When a neutral Si interstitial in GeSi2N4 in I-42d (28-atom cell) is calculated with GFN1-xTB (tight binding), the calculated gap between filled and empty levels is 0.355 eV.
We ran SCAN on NbSe2 in P6_3/mmc and found that its density of states within about 0.2 eV of the Fermi level is 0.839 states/eV per atom.
We ran GFN1-xTB (tight binding) on the In_Si defect (site 1 of 5) in GeSi5C5Sn in P3m1 (1 in 15) and found that its density of states within about 0.4 eV of the Fermi level is 0.036 states/eV per atom.
When Al substituting for Si (site 4 of 5) in GeSi5N8 in Pm (1 in 10) is calculated with PBE+D3 (remark: doubtful: it includes the strain energy of another functional's geometry), the substitution energy is 1.38 eV.
We ran MACE-MPA-0 (machine-learned potential) on ordered Ba1.5Sr0.5OI2 in Cm and found that its volume is 36.2 Å³/atom.
When TiMo2 in Fmmm is calculated with PBE, the formation energy is -0.07 eV/atom.
We ran SevenNet-l3i5 (machine-learned potential) on BaCu2O2 in I4_1/amd and found that its volume is 17.0 Å³/atom. In experiments on it, the volume is 16.48 Å³/atom (diffraction).
When the (100) face of NiFe in Pmmn (5.0 Å film) is calculated with PBEsol, the work function is 4.32 eV.
When the V_As (q = 0) defect (site 3 of 5) in ordered Ga0.6Al0.4As in R3m (40-atom cell, from the pure elements) is calculated with SevenNet-l3i5 (machine-learned potential), the formation energy is 2.87 eV.
When HfHgO3 in R32 is calculated with PBEsol, the density is 9.577 g/cm³, the mean distance to the nearest neighbour is 2.085 Å, the lattice constant a is 5.794 Å, the lattice constant c is 15.28 Å and the mean distance from Hg to its 3 nearest neighbours is 2.191 Å.
We ran PBE on the V_B (q = 0) defect (site 1 of 4) in CoNi2B3 in Amm2 (36-atom cell) and found that its largest shift of a host atom is 0.097 Å.
We ran MACE-MPA-0 (machine-learned potential) on V2RuCoSi2 in Pmn21 and found that its volume is 12.9 Å³/atom.